Computed values

Q: What does PET-MAD-S 1.6 (machine-learned potential) give for InYBa₂Se₅ (space group Cmc2₁, No. 36)?
A: The volume is 30.4 Å^3/atom.
Experiment gives InYBa2Se5 (Cmc21) a volume of 29.37 Å³/atom (153 K, diffraction).

Task: estimate the PET-OMat-S (machine-learned potential) result for orthorhombic ZnSiN2 (space group Pna21).
Answer: volume 10.6 Å^3/atom

Task: estimate the LDA result for the (110) surface of LiH (space group Fm-3m) (14.2 Å film) (remark: doubtful: it includes the strain energy of another functional's geometry).
Answer: surface energy per unit area 0.88 J m⁻²

Task: estimate the HSE result for iron incorporated on the gallium sublattice (site 2 of 2) in ordered Ga₀.₆Al₀.₄P₀.₄As₀.₆ (space group Imm2, No. 44) (Fe doping level: 16.7%).
Answer: calculated largest spacing between adjacent energy levels near the Fermi level 0.680 eV, calculated electronic gap between occupied and empty levels 0.680 eV, total spin magnetic moment of the cell 5 μ_B and largest single-site spin moment (m_max) 3.734 μ_B

Q: What does r²SCAN give for the rock-salt sodium bromide (001) surface (space group Fm3̄m, No. 225) (t_film = 8.9 Å)?
A: The CBM depth below vacuum is 1.54 eV.
Experiment gives NaBr (Fm-3m) an electron affinity of 0.4 eV (experimental parameter quoted from the review by Poole et al.).

Task: estimate the GGA-PBEsol result for a neutral lithium-on-silver antisite in Ag₂ScLi₂ (space group C2/m, No. 12) (30-atom cell, chemical potentials of the pure elements).
Answer: defect formation enthalpy ΔHf 0.71 eV

Task: estimate the HSE06@PBE result for the beta-gallium sesquioxide (100) surface (space group C2/m, No. 12) (t_film = 17.9 Å).
Answer: CBM depth below vacuum 4.43 eV
Experimentally, it has an electron affinity of 4 eV (single crystal, (100) face, photoemission spectroscopy).

Q: What does GGA-PBE give for C substituting for N (site 3 of 3) in Hf3Zr2N5 (space group Immm) (20% C)?
A: The DOS near EF (about ±0.4 eV) is 0.292 states/eV per atom.